[SevenNet-l3i5 (machine-learned potential)] Al2PAs (space group R3m): volume = 22 Å3/atom
[SCAN] InGa3N4 (space group Pm): direction-averaged hole mass mh (harmonic mean) = 0.373 m_0
[rev-vdW-DF2] 1T-WS2, at 0.5 GPa: calculated density = 7.765 g/cc, avg. NN distance rNN = 2.428 Å, smallest separation between any tungsten atom and another atom = 2.428 Å; vs observed: WS2 (phase not stated) at ambient pressure: density 7.5 g/cm³ (hexagonal)
[HSE06@PBE] SnBiSbS4, sheet (remark: doubtful): IP = 6.1 eV
[PBE] Ga2TeSe (space group Fmmm): volume = 27 Å3/atom
[GW (G0W0 from PBE)] Ga4P3As (space group Pmm2): calculated Eg^dir = 1.931 eV
[PBE+D3(BJ)] TaW3S4Se4 (space group P3m1), -1.5% [1-100] uniaxial strain, lateral dimensions fixed: avg. NN distance rNN = 2.464 Å, shortest center-to-vertex distance in the Ta coordination polyhedron = 2.444 Å, maximum distance from Ta to its first-shell neighbors = 2.454 Å
[PBEsol] hexagonal CdTe (space group P63mc) (remark: without LO-TO splitting): top zone-centre optical mode = 145 cm-1; vs observed: CdTe (F-43m): highest zone-centre phonon 141 cm⁻¹ (Raman scattering)
[SevenNet-0 (machine-learned potential)] Fe2Co3Pt7Ni2 (space group P4mm): volume = 14 Å3/atom
[RPBE] YScV2Si4S4 (space group I4mm), biaxially strained by +1.6% in the (001) plane: density of states N(E) averaged over approximately EF ± 0.4 eV = 0.467 states/eV per atom
[PBEsol] FeSi-type RuSi (space group P213): volume = 13 Å3/atom
[PBEsol] TiPtSi2 (space group Pmmm), [010] axis strained uniaxially by -1.2%: density of states N(E) averaged over approximately EF ± 0.4 eV = 0.557 states/eV per atom, ΔE vs. the undeformed cell = 0.325 meV/atom, tension-positive uniaxial stress = -0.252 GPa
[PBEsol] NbTi3Si2Ge2 (space group Pmmm): density of states N(E) averaged over approximately EF ± 0.2 eV = 0.614 states/eV per atom
[WC] MgZnO2 (space group P3m1), P3m1 ordered phase, 17% dissimilar pairs (remark: doubtful: it includes the strain energy of another functional's geometry): energy difference ΔE with respect to the P3m1 arrangement having 33% dissimilar-atom pairs = 2.352 meV/atom
[PBE] La2Co2AlAs (space group P4mm): density of states N(E) averaged over approximately EF ± 0.2 eV = 0.650 states/eV per atom, spin polarization around the Fermi energy = 24.56 %, maximum atom-resolved spin moment = 0.560 Bohr magnetons
[MACE-MPA-0 (machine-learned potential)] Sr2ZrRuO6 (space group I4/m): lowest q = 0 optical phonon frequency ν_opt (minus sign if imaginary) = -44.46 cm-1
[r²SCAN] InAlN2 (space group P3m1): effective mass of electrons = 0.18 m_0
[PET-OMat-S+D3(BJ) (machine-learned potential)] InGaSe2, ultrathin sheet, +1% uniaxial strain along the shortest lattice vector: lowest q = 0 optical phonon frequency ν_opt (minus sign if imaginary) = 41.54 cm-1
[PBEsol] γ-brass Ag5Zn8, [111] axis strained uniaxially by +3%: tension-positive uniaxial stress = 2.786 GPa
[LAK] VWO5 (space group I4mm): density of states N(E) averaged over approximately EF ± 0.2 eV = 0.326 states/eV per atom
[r²SCAN] La2IrIn8 (space group P4/mmm), +1.2% biaxial strain in the (001) plane: (001) out-of-plane strain = -0.822 %
[PBE] GeSi2O6 (space group C2), +2% biaxial strain in the (001) plane, other dimensions held (remark: doubtful): direction-averaged hole mass mh (harmonic mean) = 3.640 m_0
[GLLB-SC] perovskite BaZrS3 (space group Pnma), biaxially strained by +3% in the (100) plane: calculated band gap = 2.0 eV; vs observed: unstrained BaZrS3 (perovskite, Pnma): band gap 1.73 eV (direct, UV-Vis and photoluminescence)
[PBEsol] γ-Ca2SiO4, biaxially strained by +1% in the (100) plane: maximum distance from Si to its first-shell neighbors = 1.667 Å, (100) out-of-plane strain = -1.038 %